[SCAN] HgGeSe2 (No. 31), -2.4% biaxial strain in the (001) plane (remark: doubtful: it relaxed to a cell whose proportions differ from the given one's by over 8%): computed E_gap = 0.90 eV
[DFT-PBEsol] Cs2NaSbCl6 (No. 123), P4/mmm order with 33% unlike pairs: ρ = 3.285 g cm⁻³, mean NN distance = 2.793 angstrom
[CHGNet 0.3.0 (machine-learned potential)] CoNiGe2 (No. 26), +1% biaxial strain in the (100) plane: energy relative to the unstrained structure = 0.597 meV atom⁻¹, half-trace of the in-plane stress tensor (compression negative) = 0.679 GPa
[SCAN] CdMg2As2 (No. 164): computed minimum direct band gap = 0.821 eV
[PET-OMat-S (machine-learned potential)] Se (selenium) (No. 51), -0.75% biaxial strain in the (010) plane (remark: doubtful: it relaxed to a cell whose proportions differ from the given one's by over 8%): energy relative to the unstrained structure = 0.266 meV atom⁻¹, half-trace of the in-plane stress tensor (compression negative) = -0.217 GPa
[HSE06@PBE] PbGeSiO6 (No. 3): computed E_gap = 3.31 eV
[DFT-PBE] Ca3Cu2O4Cl2 (No. 139), +1% biaxial strain in the (001) plane: a-axis lattice constant = 3.918 angstrom, unit-cell edge length c = 21.59 angstrom, ρ = 3.830 g cm⁻³, mean NN distance = 2.266 angstrom, smallest first-neighbour distance of oxygen = 1.961 angstrom, longest O bond length in the first coordination shell = 1.961 angstrom [expt.: unstrained Ca3Cu2O4Cl2 (I4/mmm): a = 3.861 Å (powder)]
[MACE-MPA-0 (machine-learned potential)] Ba2ZrPbO6 (No. 123): G_VRH = 64.83 GPa, Young's modulus (Voigt–Reuss–Hill average) = 164.6 GPa, single-crystal elastic constant C11 = 223.3 GPa, single-crystal elastic constant C12 = 66.90 GPa, single-crystal elastic constant C13 = 67.65 GPa, single-crystal elastic constant C33 = 220.8 GPa
[DFT-PBE] LiTaO3 (P4/mbm): ⟨ε∞⟩ = 5.401, polarization-averaged long-wavelength refractive index = 2.324, ne − no = 0.000 [expt.: LiTaO3 (R3c): electronic permittivity 4.75 (single crystal, at 500 nm, along c, square of index near 500 nm, not long-wavelength limit), refractive index 2.176 (single crystal, n0), size of the birefringence 0.002 (stoichiometric composition)]
[DFT (LDA)] Pb2ZrNbO6 (No. 123), at 4 GPa: electronic DOS in a window of about ±0.2 eV centered on the Fermi energy = 0.409 states/eV per atom
[DFT-PBEsol] rock-salt HfN (Fm-3m): volume per atom = 11.4 Å³/atom [expt.: volume 11.53 Å³/atom (diffraction)]
[HSE06@PBE] cubic rubidium selenide, at 2 GPa: computed minimum direct band gap = 3.296 eV